DFT-PBEsol gives orthorhombic BaO5Y2Zn [Pnma] (remark: of the electrons alone, at long wavelengths) a real part of the refractive index of 2.15 and a Δn of 0.0243.
Measurements on BiClS (Pnma) find a formation enthalpy of -208 kJ/mol, or -0.717 eV per atom (give or take 0.023, at 298 K, from decomposition pressures). r2SCAN+rVV10 predicts that demicheleite-(Cl) (BiClS) has a heat of formation of -0.8 eV per atom.